Relaxed structures from a DFT study of Au on Sb's site in Sb2Se3 (Pnma)

They can include metastable forms and reference structures, such as a clean host or a free molecule. Learned potentials proposed many of the starting structures, and made any amorphous part.

A periodic cell (AuSb23Se36, charge +4), relaxed in HSE06:
60
Lattice="0 0 -11.609 0 -11.9659 0 -12.0115 0 0" pbc="T T T"
Sb -4.305 -9.012 -11.276
Sb -4.296 -0.935 -11.244
Se -11.337 -9.877 -11.061
Sb -4.166 -4.942 -11.118
Se -10.564 -4.991 -10.871
Se -10.653 -0.919 -10.604
Se -6.63 -4.964 -10.361
Se -6.607 -8.902 -10.174
Se -6.631 -1.015 -10.195
Se -3.407 -10.951 -9.562
Sb -11.803 -3.007 -9.56
Se -3.441 -6.886 -9.463
Se -3.466 -2.995 -9.446
Sb -11.871 -6.911 -9.315
Au -11.739 -11.233 -9.051
Se -9.54 -7.092 -8.139
Se -9.561 -3.073 -8.05
Sb -5.489 -10.912 -7.835
Sb -5.538 -6.933 -7.793
Sb -5.561 -2.905 -7.78
Se -8.913 -10.982 -7.499
Se -0.473 -9.322 -7.535
Se -0.631 -5.149 -7.374
Se -0.492 -0.92 -7.339
Se -4.323 -8.899 -6.546
Se -4.32 -0.964 -6.528
Sb -10.199 -5.055 -6.39
Se -4.461 -4.912 -6.425
Sb -10.221 -9.045 -6.175
Sb -10.218 -1.218 -6.077
Se -7.486 -10.989 -5.588
Sb -1.704 -10.963 -5.336
Se -7.54 -6.967 -5.276
Sb -1.962 -6.775 -5.211
Se -7.542 -2.998 -5.245
Sb -1.859 -2.929 -5.046
Se -11.516 -6.957 -4.415
Se -11.374 -3.067 -4.394
Se -11.348 -10.984 -4.297
Sb -6.424 -4.995 -3.886
Sb -6.552 -8.818 -3.683
Sb -6.529 -1.131 -3.7
Se -2.516 -8.953 -3.572
Se -2.478 -4.877 -3.414
Se -2.374 -0.899 -3.361
Sb -0.231 -8.637 -2.375
Se -8.594 -4.972 -2.303
Se -8.699 -9.015 -2.248
Se -8.667 -0.899 -2.247
Sb -0.105 -0.989 -1.892
Se -5.515 -7.071 -1.775
Se -5.516 -2.865 -1.776
Sb -0.074 -4.898 -1.605
Se -5.438 -10.933 -1.485
Se -1.479 -6.883 -0.753
Se -1.136 -10.779 -0.64
Se -1.446 -2.912 -0.578
Sb -7.782 -6.917 -0.522
Sb -7.782 -3.005 -0.507
Sb -7.773 -10.956 -0.376

A periodic cell (AuSb23Se36, charge +4), relaxed in DD-RSH-CAM:
60
Lattice="0 0 -11.609 0 -11.9659 0 -12.0115 0 0" pbc="T T T"
Sb -4.299 -9.015 -11.278
Sb -4.288 -0.924 -11.242
Se -11.344 -9.861 -11.065
Sb -4.161 -4.943 -11.124
Se -10.541 -4.994 -10.867
Se -10.636 -0.909 -10.613
Se -6.63 -4.963 -10.351
Se -6.607 -8.896 -10.161
Se -6.63 -1.018 -10.183
Sb -11.8 -3.002 -9.576
Se -3.381 -10.947 -9.548
Se -3.441 -6.897 -9.458
Se -3.469 -2.984 -9.441
Sb -11.885 -6.934 -9.335
Au -11.742 -11.227 -9.054
Se -9.538 -7.093 -8.16
Se -9.557 -3.069 -8.052
Sb -5.485 -10.908 -7.837
Sb -5.556 -6.933 -7.782
Sb -5.576 -2.9 -7.767
Se -8.908 -10.975 -7.505
Se -0.482 -9.32 -7.533
Se -0.629 -5.16 -7.392
Se -0.499 -0.918 -7.341
Se -4.324 -8.893 -6.538
Se -4.321 -0.963 -6.519
Sb -10.193 -5.058 -6.389
Se -4.457 -4.909 -6.422
Sb -10.218 -9.032 -6.178
Sb -10.219 -1.215 -6.072
Se -7.479 -10.988 -5.589
Sb -1.708 -10.978 -5.334
Se -7.539 -6.971 -5.281
Sb -1.972 -6.79 -5.214
Se -7.541 -2.993 -5.248
Sb -1.858 -2.938 -5.066
Se -11.519 -6.951 -4.403
Se -11.364 -3.078 -4.392
Se -11.343 -10.978 -4.289
Sb -6.413 -4.995 -3.893
Sb -6.547 -8.828 -3.692
Sb -6.516 -1.122 -3.707
Se -2.532 -8.964 -3.556
Se -2.481 -4.881 -3.415
Se -2.386 -0.909 -3.369
Sb -0.231 -8.641 -2.387
Se -8.702 -9.017 -2.253
Se -8.6 -4.971 -2.312
Se -8.665 -0.896 -2.253
Sb -0.11 -0.989 -1.871
Se -5.511 -7.068 -1.777
Se -5.512 -2.867 -1.778
Sb -0.071 -4.898 -1.592
Se -5.442 -10.932 -1.502
Se -1.474 -6.888 -0.743
Se -1.149 -10.767 -0.628
Se -1.46 -2.911 -0.573
Sb -7.79 -6.917 -0.518
Sb -7.793 -3.006 -0.503
Sb -7.775 -10.96 -0.37
